ZrRb₂Te₃ in Cmcm was studied in PBE, where its formation energy from the elements equals -1.02 eV atom⁻¹. Within PBE, CuCsF₄ in P4/mmm is found to have a formation energy from the elements of -1.92 eV atom⁻¹. ZrNbTe in P4/nmm was studied in r2SCAN+rVV10, where its formation energy from the elements equals -0.59 eV atom⁻¹. ZnCa in Fd3̄m was studied in r²SCAN, where its formation energy from the elements equals -0.19 eV atom⁻¹. MnCuF₄ in P2₁/c was studied in r²SCAN, where its formation energy from the elements equals -2.36 eV atom⁻¹. Tl₂Te₃ in C2/c was studied in r2SCAN+rVV10, where its formation energy from the elements equals -0.22 eV atom⁻¹. When it is measured, the formation enthalpy is -90.2 kJ/mol (at 298 K, by electromotive force measurements). Within r2SCAN+rVV10, Ga2HfCl6 in P-31m is found to have a formation energy from the elements of -1.55 eV atom⁻¹. GdRhBi in Pnma was studied in r²SCAN, where its formation energy from the elements equals -0.78 eV atom⁻¹. ThBaAt₆ in P3̄1c was studied in r²SCAN, where its formation energy from the elements equals -1.38 eV atom⁻¹. Within r²SCAN, CuRu₂Mn₆ in I4/mmm is found to have a formation energy from the elements of -0.12 eV atom⁻¹. Within r2SCAN+D4, Ag2HgS2 in Pnnm is found to have a formation energy from the elements of -0.13 eV atom⁻¹. LiBa₂HF₆ in Amm2 was studied in r2SCAN+rVV10, where its formation energy from the elements equals -3.51 eV atom⁻¹. HfLi₂S₃ in P3̄m1 was studied in r2SCAN+rVV10, where its formation energy from the elements equals -1.55 eV atom⁻¹. ordered Na₀.₅Li₀.₅MgF₃ in Pmc2₁ was studied in r²SCAN, where its formation energy from the elements equals -3.52 eV atom⁻¹. Within PBE0, Rb2AgFeCl6 in Fm-3m is found to have a formation energy from the elements of -1.45 eV atom⁻¹. ScMn₂Ca₂O₇ in P1 was studied in r2SCAN+U, where its formation energy from the elements equals -2.83 eV atom⁻¹. TaInF₆ in R3̄ was studied in r²SCAN, where its formation energy from the elements equals -3.13 eV atom⁻¹. Within r2SCAN+rVV10, Fr₃Sb₂Cl₉ in P6̄m2 is found to have a formation energy from the elements of -1.64 eV atom⁻¹. TiCl3 in C2/m was studied in r2SCAN+U+rVV10, where its formation energy from the elements equals -1.89 eV atom⁻¹. Experiment gives TiCl3 (phase not stated) a formation enthalpy of -713.53 kJ/mol (298 K). FeCu₂O₃ in Cmc2₁ was studied in r²SCAN, where its formation energy from the elements equals -0.94 eV atom⁻¹. MgNiFe2O6 in R-3 was studied in r2SCAN+rVV10, where its formation energy from the elements equals -1.76 eV atom⁻¹. Rb2I3Br3 in P21/m was studied in r2SCAN+rVV10, where its formation energy from the elements equals -1.05 eV atom⁻¹. PbB₄O₇ in Pmn2₁ was studied in HSE06, where its formation energy from the elements equals -2.33 eV atom⁻¹. As measured, it has a formation enthalpy of -2858 kJ/mol (298 K). Mn₂SmBaO₅ in P4/nmm was studied in HSE06, where its formation energy from the elements equals -2.62 eV atom⁻¹. Within r²SCAN, Be₂Ti in P6/mmm is found to have a formation energy from the elements of -0.16 eV atom⁻¹. MgV8O9 in Pmmn was studied in r²SCAN, where its formation energy from the elements equals -2.30 eV atom⁻¹. Fe₄ZnCuO₈ in R3m was studied in r²SCAN, where its formation energy from the elements equals -1.50 eV atom⁻¹. Ga₅AgGd₃ in R32 was studied in r²SCAN, where its formation energy from the elements equals -0.65 eV atom⁻¹. Within PBE, Re₃Te₂S₂Cl in P1̄ is found to have a formation energy from the elements of -0.43 eV atom⁻¹. CoNa₂GeO₄ in Pc was studied in PBE, where its formation energy from the elements equals -1.49 eV atom⁻¹. Ir₂SrGe in R3̄m was studied in r²SCAN, where its formation energy from the elements equals -0.50 eV atom⁻¹. Within r2SCAN+rVV10, LiTlSe in P63/mmc is found to have a formation energy from the elements of -0.83 eV atom⁻¹.